InGa4AlSb6 (P3m1) / DFT-PBE / volume: 31.2 Å3/atom
CdHgSeTe (Pmm2) / Stillinger-Weber (force field) / volume: 30.8 Å3/atom
lithium thiogallate (Amm2) / DFT-r2SCAN / largest normal-mode wavenumber at the simulation cell's Brillouin-zone center: 408.8 cm-1
K4Cl3Br (R-3m), +3% biaxial strain in the (0001) plane / DFT-PBEsol (remark: without LO-TO splitting) / ω_max(Γ): 177 cm-1
Bi (Im-3m) / DFT-PBE / volume: 32.1 Å3/atom; vs observed: Bi (R-3m): volume = 35.38 Å³/atom (diffraction)
Al3InGa2N6 (P3m1) / DFT-PBEsol / D_calc: 5.020 g/cm³ / mean nearest-neighbour distance: 1.926 angstrom / unit-cell edge length a: 3.201 angstrom / c-axis length: 15.63 angstrom / average distance from the Al site to its 4 nearest neighbors: 1.923 angstrom
sodium chloride (Fm-3m), same cell size and shape as NaBr / PBE+D3 / mean electronic dielectric constant ε_∞: 2.376 / isotropically averaged refractive index n(λ → ∞): 1.542 / signed birefringence (n_ε − n_ω): 0.000; vs observed: unstrained NaCl (NaCl structure, Fm-3m): electronic permittivity = 2.25 (square of refractive index); unstrained NaCl (halite, cubic, Fm-3m): refractive index = 1.544 (at 589 nm)
AuCu2Br3 (P3m1) / DFT-PBEsol / volume: 23.5 Å3/atom
vacancy-ordered double perovskite Rb2ZrCl6 (Fm-3m) / r2SCAN0 / computed bandgap energy: 5.97 eV
Ta2NbVO10 (Pm), +2% uniaxial deformation along [100] / DFT-PBE / strain energy per atom: 2.523 meV/atom / uniaxial stress (tension positive): 2.984 GPa
Cd4Zn2S3Se3 (P3m1) / DFT-PBE / computed bandgap energy: 0.78 eV
CoAgZn2 (P4/mmm), biaxial ε_∥ = -1%, (001) plane / DFT-PBE / volume: 14.0 Å3/atom
YInN2 (I41/amd) / PET-OMat-S+D3(BJ) (machine-learned potential) (remark: without LO-TO splitting) / ω_max(Γ): 498 cm-1
ordered Cs0.5Rb0.5Au (P4/mmm) / DFT-PBE (remark: without LO-TO splitting) / ω_max(Γ): 80 cm-1
2H-Si0.5Ge0.5 / PET-OMAD-S (machine-learned potential) / modulus of rigidity (Hill average): 47.14 GPa / Hill Young's modulus E_H: 117.5 GPa / energy relative to the Cm phase: 0.35 meV/atom
face-centered cubic cobalt / DFT (LDA) / stiffness matrix element C12: 209.9 GPa / stiffness matrix element C44: 180.2 GPa / maximum local spin moment: 1.642 μB / polycrystalline Poisson's ratio ν (Hill average): 0.289 / longitudinal acoustic velocity (polycrystalline average): 6.659 km s⁻¹ / transverse acoustic velocity v_T in polycrystalline form: 3.625 km s⁻¹; vs observed: C12 = 160 GPa (298 K), C44 = 92 GPa (298 K), Poisson's ratio = 0.337 (β (fcc), 298 K); Co (P63/mmc): longitudinal speed of sound = 5.88 km/s (293 K); Co (cubic close-packed (fcc), nanocrystalline, Fm-3m): ordered moment = 1.8 μB (film, 21.6 nm, for Co, 300 K, SQUID magnetometry); Co (fcc + hcp): transverse speed of sound = 2.98 km/s (polycrystal, cast, mixed 33% fcc and 67% hcp)